DFT results

CaAl$_{2}$ [Fd-3m], on the lattice of BaAl2 by DFT-PBEsol (remark: doubtful) → average DOS within approximately ±0.2 eV of the Fermi level 0.540 states/eV per atom
HfPtSe$_{4}$ [P2/m], -0.5% biaxial strain in the (100) plane by r²SCAN+D3(BJ) → strain energy per atom 0.484 meV per atom, mean in-plane stress σ$_{∥}$ (positive = tensile) -0.658 GPa
AlB$_{3}$N$_{4}$ [Pmm2] by rev-vdW-DF2 → volume 9.6 Å³ per atom
BiCuSeO [P4/nmm], -2% biaxial strain in the (110) plane by DFT (LDA) (remark: doubtful: the gap is so narrow that the bands may be inverted) → hole conductivity effective mass (directional harmonic mean) 0.391 m0; vs observed: unstrained BiCuSeO (P4/nmm): hole mass = 0.6 m_e (powder)
KI$_{3}$ [I4/mmm] by vdW-DF → volume 45.1 Å³ per atom
ordered PtTe$_{0.5}$Se$_{1.5}$ [P2/m] by r²SCAN+D3(BJ) → volume 21.8 Å³ per atom
ordered K$_{1.5}$Na$_{0.5}$TeO$_{3}$ [P-3], -2.4% biaxial strain in the (0001) plane by MACE-MPA-0 (machine-learned potential) → volume 18.4 Å³ per atom
Rb$_{2}$FeZn$_{4}$Sb$_{4}$ [Cmcm] by DFT-PBE → lattice parameter a 12.76 angstrom, b-axis lattice constant 7.289 angstrom, unit cell dimension c 12.67 angstrom
Na2Li3F5 [I4/mmm], -1.5% biaxial strain in the (001) plane by DFT-PBEsol → effective mass of electrons 0.79 m0
ordered Cd$_{0.5}$Hg$_{0.5}$Se [Pmn2$_{1}$] by DFT-r2SCAN (remark: without LO-TO splitting) → ω$_{max}$(Γ) 184 cm⁻¹
GeSb$_{2}$Se$_{2}$Te$_{2}$, atomically thin sheet, +0.75% uniaxial strain along a shortest lattice vector by DFT (LDA) (remark: doubtful) → electron affinity 5.84 eV
ScAgGe [P-62m] by DFT (LDA) → ΔH$_{f}$ -0.66 eV per atom
SnS$_{2}$ [Pa-3] by MACE-MPA-0 (machine-learned potential) → volume 21.9 Å³ per atom
Hg$_{2}$SnSe$_{2}$Te [I4/mmm] by MACE-MPA-0 (machine-learned potential) → volume 27.2 Å³ per atom
rock-salt HfN [Fm-3m], +1.5% biaxial strain in the (001) plane by SevenNet-l3i5 (machine-learned potential) → strain energy per atom 8.627 meV per atom, mean in-plane stress σ$_{∥}$ (positive = tensile) 7.694 GPa
Pb$_{3}$STe$_{2}$ [I4/mmm] by DFT-r2SCAN → hole conductivity effective mass (directional harmonic mean) 0.127 m0